The (110) surface of MgO (Fm-3m) (6.0 Å film) was studied in DFT-HSE06, where its calculated lowest direct bandgap equals 3.368 eV. In the lab, bulk MgO (Fm-3m) shows a band gap of 7.8 eV.
The (0001) surface of 4H-Ge (P6_3/mmc, no. 194) (slab thickness 6.7 Å, H-passivated) was studied in DFT (LDA), where its calculated lowest direct bandgap equals 0.928 eV.
Within DFT-HSE06, a two-dimensional structure of MoSSe (P-3m1, no. 164) (thickness of 2 layers) is found to have a calculated lowest direct bandgap of 2.206 eV.
Within GLLB-SC, ScGe2SbSe5 (P3m1, no. 156) is found to have a calculated lowest direct bandgap of 1.073 eV.
Within AM05, the (11-20) surface of ordered In0.5Sc0.5N (P3m1, no. 156) (7.1 Å slab) is found to have a calculated lowest direct bandgap of 1.608 eV.
Within r2SCAN+D3(BJ), ordered Sb2S1.5Se1.5 (Pmn2_1, no. 31) is found to have a calculated lowest direct bandgap of 1.315 eV. In the lab, Sb2S1.5Se1.5 (alloy, Pnma) shows a band gap of 1.33 eV (nanostructure, optical absorption).
A thin film exposing the (110) face of CsCl (about 14 Å thick, with bromine in place of the outermost chlorine) was studied in DFT (LDA), where its calculated lowest direct bandgap equals 4.424 eV.
Within HSE06@PBE, a two-dimensional structure of 1T-HfSe2 (thickness of 2 layers) is found to have a calculated lowest direct bandgap of 2.367 eV. Experiment gives bulk HfSe2 (1T, P-3m1) a smallest direct gap of 2.02 eV (reflectivity).